{"formula": "palmierite-type Ba₃Nb₂O₈", "case": "Na atom occupying a Nb lattice site (Na_Nb), 1 in 4", "xc": "RS-DDH", "calculated largest energy gap near the Fermi level [eV]": 1.541, "calculated E_LUMO − E_HOMO [eV]": 0.000, "net spin magnetic moment per cell [μ_B]": 4, "maximum spin magnetic moment on a single atom [μ_B]": 0.987}
{"formula": "chalcopyrite MgGeP₂", "case": "Mn atom occupying a Ge lattice site (Mn_Ge), 1 in 8", "xc": "PBEsol+SOC", "net spin magnetic moment per cell [μ_B]": 2.998, "maximum spin magnetic moment on a single atom [μ_B]": 2.851, "magnitude of the largest atomic orbital magnetic moment [μ_B]": 0.003}
{"formula": "As2 Cu1 U1", "sg": "#129", "case": "Li atom occupying a Cu lattice site (Li_Cu), 1 in 8", "xc": "hybrid DFT (HSE06)", "remark": "doubtful: it includes the strain energy of another functional's geometry", "ΔE_sub [eV]": -0.86}
{"formula": "Sc4Al3N7", "sg": "Cm", "case": "S substituting for N (site 4 of 7), 1 in 21", "xc": "hybrid DFT (HSE06)", "calculated largest energy gap near the Fermi level [eV]": 1.494, "calculated E_LUMO − E_HOMO [eV]": 0.000}
{"formula": "ordered W₀.₁Mo₀.₉(110)", "sg": "#123", "case": "8.9 Å film", "xc": "hybrid DFT (HSE06)", "calculated electronic band gap [eV]": 0.00}
{"formula": "Hf1 Si2 Ta1 W2", "sg": "#42", "xc": "HISS", "D(E) averaged from about 0.2 eV below to about 0.2 eV above EF [states/eV per atom]": 0.511}
{"formula": "Au4 Hf1 Sc1", "case": "(010) slab, about 9 Å thick ({100} on the underlying tetragonal axes), with Hg for the outermost Au", "xc": "DFT (PBEsol)", "electron work function [eV]": 4.06}
{"formula": "C5 Hf2 Mo1 Ti2", "sg": "#166", "case": "neutral Hf vacancy defect (Vac_Hf), 40-atom cell, from the pure elements", "xc": "DFT (r2SCAN)", "ΔEf [eV]": 7.47}
{"formula": "As1 S2", "sg": "#4", "case": "Ir atom occupying an As lattice site (Ir_As) (site 3 of 4), 1 in 8", "xc": "r²SCAN-L", "remark": "doubtful: it includes the strain energy of another functional's geometry", "ΔE_sub [eV]": 0.68}
{"formula": "Ba1 O3 Zr1", "sg": "#140", "xc": "DFT (PBEsol)", "volume [Å³ per atom]": 14.6, "experimental value": "Ba1 O3 Zr1 (Pm-3m): volume 14.73 Å³/atom (diffraction)"}
{"formula": "LaScTiIr2", "sg": "I-4m2", "xc": "MACE-MPA-0 (machine-learned potential)", "remark": "without LO-TO splitting", "highest Γ-point phonon frequency [1/cm]": 267}
{"formula": "Ni6 Ta1 Zn1", "sg": "#187", "case": "Au atom occupying a Zn lattice site (Au_Zn), 1 in 6", "xc": "DFT (r2SCAN)", "cell length a [Å]": 5.113, "cell length c [Å]": 4.099, "mean distance between the dopant and its 12 nearest neighbours [Å]": 2.587, "change in cell volume per atom [%]": 0.740}